Calculated properties

* VFe2Si in Fm-3m, keeping the MnFe2Si lattice: SCAN total magnetic moment per atom 0.2 μ_B/atom
* CaPdCoP2 in I-4m2: r2SCAN total magnetic moment per atom 0.0 μ_B/atom
* Ni2CoInBi in P3m1: WC total magnetic moment per atom 0.4 μ_B/atom
* vanadium(III) oxyfluoride in P21/c, ε_[001] = +0.5%, uniaxial: PBEsol total magnetic moment per atom 0.7 μ_B/atom
* RhNiCu in I4mm: LDA total magnetic moment per atom 0.2 μ_B/atom
* Mg10RhNi3 in P63/mmc: PBE total magnetic moment per atom 0.0 μ_B/atom
* Fe2CoNi in R-3m: PBEsol total magnetic moment per atom 1.8 μ_B/atom
* CdNiO2 in R-3m, -1.2% biaxial strain in the (0001) plane: LDA (VWN)+U total magnetic moment per atom 0.0 μ_B/atom
* Fe2InO4 in R-3m, ferromagnetic configuration: PBE total magnetic moment per atom 1.3 μ_B/atom
* CoRu in P4/mmm: PBE (remark: doubtful) total magnetic moment per atom 0.3 μ_B/atom
* B2 MnZn: PBE total magnetic moment per atom 0.0 μ_B/atom
* BiVSe4 in Cm: r²SCAN+rVV10 total magnetic moment per atom 0.1 μ_B/atom
* PtFe in R-3m: LDA total magnetic moment per atom 1.5 μ_B/atom; vs measured: PtFe (P4/mmm): saturation moment per atom = 1.7 μB (magnetization)
* Na2VO3F in Pnma: r2SCAN total magnetic moment per atom 0.0 μ_B/atom
* V2Pt2SSe7 in P3m1: optB86b-vdW total magnetic moment per atom 0.2 μ_B/atom
* CoPtCu6 in P-6m2: PBE total magnetic moment per atom 0.2 μ_B/atom
* YFe3 in R-3m, uniaxial ε_[0001] = +1.5%, ε⊥ = 0: PBEsol total magnetic moment per atom 1.2 μ_B/atom; vs measured: unstrained YFe3 (R-3m): saturation moment per atom = 1.33 μB (2 K, SQUID magnetometry)
* CoPtCu in P3m1: r2SCAN (remark: not the ground state) total magnetic moment per atom 0.0 μ_B/atom
* Re2S3Se in R3m, on the lattice of W2S3Se: PBE+D3(BJ) total magnetic moment per atom 0.1 μ_B/atom
* BaEu3O4 in Pm-3m: HSE06 total magnetic moment per atom 2.6 μ_B/atom
* copper iron selenide in P3m1, -1.5% equibiaxial strain in (0001): PBEsol total magnetic moment per atom 0.9 μ_B/atom
* BiMnSe3 in C2/m: LDA total magnetic moment per atom 0.0 μ_B/atom
* RuCo11 in Pmm2: r2SCAN total magnetic moment per atom 1.7 μ_B/atom
* La2MnVO6 in R-3: PBE total magnetic moment per atom 0.6 μ_B/atom